At the HISS level, Nb₄AlC₂P (#187) shows a calculated band gap of 0.00 eV.

At the r2SCAN+D3(BJ)-ATM level, Nb₃WO₆ (#146) shows an average volume per atom of 11.2 Å3/atom.

At the rev-vdW-DF2 level, 3R-MoSe₂ (uniaxial strain ∥ [0001]: -1.6%) (remark: without LO-TO splitting) shows a top zone-centre optical mode of 341 1/cm. Experiment gives MoSe2 (2H, P63/mmc) a highest zone-centre phonon of 353 cm⁻¹ (few layers, film, 2 layers, 300 K, confocal Raman).

At the GGA-PBEsol level, MgMnCo₂ (#123) (under biaxial strain of -1.5% in the (001) plane) (remark: without LO-TO splitting) shows a top zone-centre optical mode of 306 1/cm.

At the HSE06 level, MgCrCl₆ (#148) shows a spin polarization near the Fermi level of 99.96 %.

At the r²SCAN level, BeZn3Te4 (Pm) shows a static dielectric constant κ of 9.7.

At the r2SCAN+D3(BJ) level, Nb₂CP₂ (#12) shows an average volume per atom of 13.8 Å3/atom.

According to r²SCAN, Ca₂LaNbO₆ (#146) (under biaxial strain of +2% in the (0001) plane) has an average volume per atom of 14.7 Å3/atom.

According to r²SCAN, CsAg2YCl6 (R-3) has a lowest Γ-point phonon frequency excluding acoustic modes (imaginary reported as negative) of 32.38 1/cm, a mean electronic dielectric constant ε∞ of 2.656, a direction-averaged n(0) of 1.630 and an optical birefringence (extraordinary minus ordinary) of -0.140.

At the r²SCAN level, PtAu₃ (#221) (with the lattice vectors of PtPd₃) (remark: without LO-TO splitting) shows a top zone-centre optical mode of 211 1/cm.

At the r²SCAN level, Cu2HgSnSTe3 (Cm) shows an a-axis lattice constant of 8.603 angstrom, a lattice parameter b of 8.627 angstrom, a unit-cell edge length c of 7.347 angstrom, a crystallographic density Dx of 6.420 g/cc, a ⟨dNN⟩ of 2.476 angstrom and an angle β between the conventional lattice vectors a and c of 125.2 deg.

At the r2SCAN+D3(BJ) level, TiAs₂O₆ClF (#143) shows a ΔHf of -1.90 eV atom⁻¹.

At the GGA-PBEsol level, Ba3SrSi2S8 (C2) shows a static dielectric constant κ of 10.9.

At the HSE06 level, YScIrZn (#216) shows an average volume per atom of 19.2 Å3/atom.

According to r²SCAN, Ca₂Zn₃S₅ (#160) has an average electron effective mass of 0.25 m₀.

At the GGA-PBEsol level, Pd₂Ni (#139) shows a calculated band gap of 0.00 eV.